cubic CaVO3 in Pm-3m, on the lattice of SrVO3
functional: AM05+U
density of states N(E) averaged over approximately EF ± 0.2 eV: 0.298 states/eV per atom
spin polarization around the Fermi energy: 100 %
highest spin magnetic moment among all atomic sites: 1.126 Bohr magnetons

orthorhombic ZrNb3MoN5 in Imm2
functional: PET-OMat-S (machine-learned potential)
V/N: 11 Å3/atom

cubic CoCu in Pm-3m
functional: PBEsol+DMFT
largest paramagnetic-state d-shell local moment at long times: 1.126 Bohr magnetons
largest equal-time local magnetic moment of any d shell: 1.666 Bohr magnetons
quasiparticle mass enhancement factor m*/mb: 3.018

orthorhombic Sc2TaFe in Imm2
functional: r2SCAN meta-GGA
theoretical band gap: 0.0 eV

Rb2Sn2PBi in P3m1
functional: r2SCAN meta-GGA
single-crystal elastic constant C44: 15.77 GPa
isotropic Poisson ratio (VRH): 0.276
vL (polycrystal): 2.937 km s⁻¹
vt (polycrystal): 1.633 km s⁻¹
Debye characteristic temperature from elastic data: 163.5 K

Mg3CoO6 in R-3
functional: PET-OMat-S (machine-learned potential)
single-crystal elastic constant C44: 42.76 GPa
isotropic Poisson ratio (VRH): 0.359
vL (polycrystal): 6.752 km s⁻¹
vt (polycrystal): 3.168 km s⁻¹
Debye characteristic temperature from elastic data: 484.8 K

PtCu5Ti4 in P3m1
functional: MACE-MPA-0 (machine-learned potential)
bulk elastic modulus: 125 GPa

TiCo2As2 in P-3m1
functional: DFT-LDA
density of states N(E) averaged over approximately EF ± 0.2 eV: 0.854 states/eV per atom

monoclinic Sr2HfPtO6 in C2/m
functional: MACE-MPA-0 (machine-learned potential)
VRH shear modulus G: 61.89 GPa
modulus of elasticity (Hill average): 164.3 GPa
isotropic Poisson ratio (VRH): 0.328
vL (polycrystal): 5.481 km s⁻¹
vt (polycrystal): 2.775 km s⁻¹
Debye characteristic temperature from elastic data: 390.7 K

tetragonal Ag8In in I4/mmm
functional: r2SCAN meta-GGA
remark: doubtful
density of states N(E) averaged over approximately EF ± 0.2 eV: 0.288 states/eV per atom

trigonal SiSn in P-3m1
functional: DFT (PBEsol)
remark: doubtful
theoretical Eg^dir: 0.169 eV

vacancy-ordered double perovskite potassium hexachlorostannate in Fm-3m
functional: r2SCAN meta-GGA
V/N: 28 Å3/atom
lab value: volume = 27.64 Å³/atom (diffraction)